Computed values

Crystal & Symmetry & Case & Theory & Result & measured \\
\hline
GaZnLuO$_4$ & R3m, no. 160 & - & r2SCAN0 & computed band gap E$_g$ 5.2 eV & - \\
GaInCu$_2$Te$_4$ & I$\bar{4}$, no. 82 & - & r2SCAN+rVV10 & net magnetization 0.0 μB per atom & - \\
SrAl2Se4 & Cccm & - & evGW0 from r2SCAN & minimum direct band gap (evGW0) 5.00 eV & - \\
Li5Ni3Ti2O10 & P-1 & - & r2SCAN+U & bulk modulus K 135 GPa & - \\
CsSb$_2$F$_7$ & C2/c, no. 15 & gap: HSE06, wavelength: 589, thickness: 500 & r2SCAN with independent particles and HSE06's gap, at long wavelengths & independent-particle refractive index in the long-wavelength limit 1.62; IPA birefringence Δn(0) in the static limit 0.066 & - \\
AlZnCuTe$_3$ & Cm, no. 8 & - & r2SCAN+rVV10 & net magnetization 0.0 μB per atom & - \\
NbScN$_2$ & P6$_3$/mmc, no. 194 & - & r2SCAN & density ρ 6.38 g cm⁻³; signed distance to the hull of all other phases (positive above) -107 meV per atom; cohesive energy E$_c$ 6.88 eV/atom & - \\
PbNi$_2$V$_2$O$_8$ (lead nickel vanadate) & I4$_1$cd, no. 110 & - & r2SCAN+U & E$_f$ -1.9 eV/atom & - \\
Tl$_2$S$_3$ (thallium(III) sulfide) & Cmc2$_1$, no. 36 & - & r2SCAN & density ρ 6.18 g cm⁻³; signed distance to the hull of all other phases (positive above) 18 meV per atom; cohesive energy E$_c$ 2.86 eV/atom & - \\
CuMg2GaTe4 & I-42m & - & r2SCAN+rVV10 & atomic volume 30 Å³/atom & - \\
Bi$_3$LiO$_6$ & R3, no. 146 & - & r2SCANh & E$_f$ -1.2 eV/atom & - \\
Cu2HgSiS4 & Pmn21 & - & r2SCAN's bands fitted to HSE06's (with spin-orbit coupling) & input bandgap (HSE06+SOC) 1.68 eV & - \\
TiHfSb(1 1 2) surface & I4/mmm, no. 139 & - & r2SCAN & E$_{surf}$ 1.4 J m⁻² & - \\
B20 CoSi & P213 & - & PBEsol, Reuss's bound at 300 K & Reuss-averaged bulk modulus at room temperature (PBEsol) 230.4 GPa & bulk modulus = 207 GPa \\
Ru$_2$Si$_3$ (ruthenium sesquisilicide) & Pbcn, no. 60 & - & HSE06 & computed min. direct gap 1.09 eV & band gap = 1.1 eV (300 K) \\
Hg$_3$(AsO$_4$)$_2$ (mercury(II) arsenate) & P2$_1$/c, no. 14 & - & r2SCAN & bulk modulus K 52 GPa & - \\